We ran PET-OMat-S (machine-learned potential) on In3Al5As3Sb5 (R3m, rhombohedral) (remark: without LO-TO splitting) and found that its highest zone-center phonon is 345 cm⁻¹. We ran MACE-MPA-0 (machine-learned potential) on Fe4IrCuGe2 (P-4m2) and found that its formation energy is 0.0 eV per atom. When intermetallic Co3RuAl4 (Im-3m, cubic) is calculated with MACE-MPA-0 (machine-learned potential), the volume is 12 Å³ per atom. When the lead vanadium fluoride PbVF6 (R-3m, rhombohedral) is calculated with DFT (LDA), the calculated band gap is 0.0 eV. When Zn3N2 (P-3m1) is calculated with DFT-r2SCAN, the volume is 11 Å³ per atom. We ran MACE-MPA-0+D3(BJ) (machine-learned potential) on the strontium copper oxide SrCu2O2 (I4_1/amd, tetragonal) (+1.5% isotropic strain within the (100) plane) and found that its volume is 15 Å³ per atom. We ran PET-OMat-S (machine-learned potential) on intermetallic Sc5Fe4Cu (P4/mmm, tetragonal) and found that its bulk modulus is 82 GPa. When delafossite PdCoO2 (R-3m) (+1.2% shear strain between [1-100] and [0001]) is calculated with N12, the density of states within about 0.2 eV of the Fermi level is 0.194 states/eV per atom, the mean Fermi velocity is 4.397 10⁵ m/s, the energy relative to the unstrained cell is 0.218 meV/atom and the shear stress is 0.704 GPa. When C2H6Cd (P2_1/c, monoclinic) is calculated with HSE06+D3, the volume is 11 Å³ per atom. When it is measured, the volume is 11.16 Å³/atom (150 K, diffraction). When CrRh4NiGa2 (P4/mmm) is calculated with DFT-r2SCAN, the density of states within about 0.2 eV of the Fermi level is 0.894 states/eV per atom, the spin polarisation near the Fermi level is -9.50 % and the largest spin moment on one atom is 2.892 μB. We ran MACE-MPA-0 (machine-learned potential) on MgCdZnSe3 (P63mc) and found that its lowest optical phonon at the zone centre (negative if imaginary) is 23.14 cm⁻¹. We ran DFT-PBEsol on RuCoAl (Cmcm) and found that its density of states within about 0.2 eV of the Fermi level is 0.956 states/eV per atom, its spin polarisation near the Fermi level is -16.34 % and its largest spin moment on one atom is 1.493 μB. We ran HSE12s on BAl2P2As (P3m1, trigonal) and found that its volume is 18 Å³ per atom. We ran DD-RSH-CAM+SOC on SnPt2S3Se3 (P3m1, trigonal) (-0.8% isotropic strain within the (0001) plane) and found that its calculated band gap is 1.2 eV. We ran DFT-PBEsol on intermetallic Ru2Cu3 (R-3m, rhombohedral) and found that its bulk modulus is 214 GPa. We ran DFT-r2SCAN on the iron nickel boride Fe2NiB (I-4, tetragonal) and found that its density of states within about 0.4 eV of the Fermi level is 0.641 states/eV per atom, its spin polarisation near the Fermi level is -50.28 % and its largest spin moment on one atom is 2.751 μB. When AgZn5 (F-43m) is calculated with WC, the density of states within about 0.2 eV of the Fermi level is 0.308 states/eV per atom. We ran rev-vdW-DF2 on anorpiment (As2S3) (P-1) (at 2 GPa) and found that its onset of strong absorption (10 per μm) is 2.139 eV, its reflectance at 589 nm is 37.42 %, its refractive index at 589 nm is 4.108, its extinction coefficient at 589 nm is 0.406, its refractive index at 193 nm is 1.465 and its extinction coefficient at 193 nm is 2.065. Measurements on As2S3 (amorphous) at ambient pressure find a refractive index of 2.4 (at 2000 nm). When HT-TiPtGe (Pnma, orthorhombic) (-1.5% isotropic strain within the (001) plane) is calculated with DFT-r2SCAN (remark: doubtful: the average over energy may be far from the value at the Fermi level itself, and can even change the other way), the density of states within about 0.4 eV of the Fermi level is 0.393 states/eV per atom. We ran PET-OMat-S (machine-learned potential) on V3CP (Cmcm, orthorhombic) (+0.5% isotropic strain within the (001) plane) and found that its volume is 11 Å³ per atom. We ran rSCAN on intermetallic Au2AgIn (I4/mmm, tetragonal) and found that its density of states within about 0.2 eV of the Fermi level is 0.274 states/eV per atom and its mean Fermi velocity is 13.88 10⁵ m/s. When intermetallic Ag5Cu3 (I4mm, tetragonal) is calculated with LDA (VWN), the density of states within about 0.2 eV of the Fermi level is 0.260 states/eV per atom. When Hg6Cu (R-3m) is calculated with DFT-PBEsol, the volume is 22 Å³ per atom. When the indium aluminum phosphide InAl2P3 (C2/m, monoclinic) (pressurized to 1.5 GPa) is calculated with GFN1-xTB (tight binding), the volume is 23 Å³ per atom. When the tin antimonide SnSb3 (R-3m, rhombohedral) is calculated with DFT-PBEsol, the volume is 29 Å³ per atom. When intermetallic Pd4AuCuSn2 (Pmmm, orthorhombic) (-1.5% isotropic strain within the (001) plane) is calculated with DFT-r2SCAN, the volume is 16 Å³ per atom. When the calcium nitride Ca3N2 (C2/m, monoclinic) is calculated with DFT-HSE06, the calculated band gap is 2.4 eV. Experiment gives Ca3N2 (α, anti-bixbyite, Ia-3) a band gap of 1.55 eV. We ran DFT-HSE06 on HgCd3S3Te (P3m1, trigonal) (remark: doubtful: it includes the strain energy of another functional's geometry) and found that its formation energy is -0.5 eV per atom. When SrSnTeO6 (P312, trigonal) is calculated with MACE-MPA-0 (machine-learned potential), the formation energy is -2.0 eV per atom. When C12H12Cl12 (P-1, triclinic) is calculated with DFT (LDA) (remark: doubtful: it includes the strain energy of another functional's geometry), the formation energy is -0.3 eV per atom. When NbW3Se7Te (P3m1, trigonal) is calculated with GFN1-xTB (tight binding), the bulk modulus is 58 GPa. We ran vdW-DF-cx on Sc2Te2ClBr (Cm, monoclinic) and found that its electron effective mass is 1.38 electron masses.